First-principles data

compound; symmetry; case; theory; remark; theoretical smallest direct gap [eV]; experimental value
Ba2TiSnO6; P4/mmm; +1% biaxial strain in the (001) plane, other dimensions held; LDA; -; 1.467; -
Li8SrCaB4O12; P2/m; -; HSE06@PBE; -; 6.254; -
BiScO3 (bismuth scandate); R3c, No. 161; -; rSCAN; -; 3.579; -
CdHF; F-43m; -; HSE06@PBE; -; 3.444; -
MoSTe; R3m, No. 160; -; PBE+D3(BJ); -; 1.268; -
BaSrTi2O6 (BST50); P4/mmm, No. 123; -; PBEsol; -; 1.924; BaSrTi2O6 (alloy, Pm-3m): smallest direct gap = 3.96 eV (film, optical transmittance)
SbP; -; sheet; HSE06@PBE; doubtful: the step to a band edge, which was taken from another method's bands, may not hold here; 0.738; -
21R-silicon carbide; R3m, No. 160; under uniaxial strain of +4.5% in the [1-100] direction; PBEsol; -; 2.685; unstrained SiC (cubic, F-43m): smallest direct gap = 6.0 eV (300 K)
2H-SiGe; -; -; HSE06; -; 1.110; -
hexagonal cadmium(II) sulfide; -; at the lattice parameters of HgS; HSEsol; -; 1.979; unstrained CdS (P63mc): band gap = 2.4 eV (bulk)
TiSiN2O; Cc, No. 9; -; PBE+rVV10L; -; 2.508; -
Pb2HfTiO6; Pmm2; +1.6% biaxial strain in the (001) plane; PBE+U; -; 2.734; -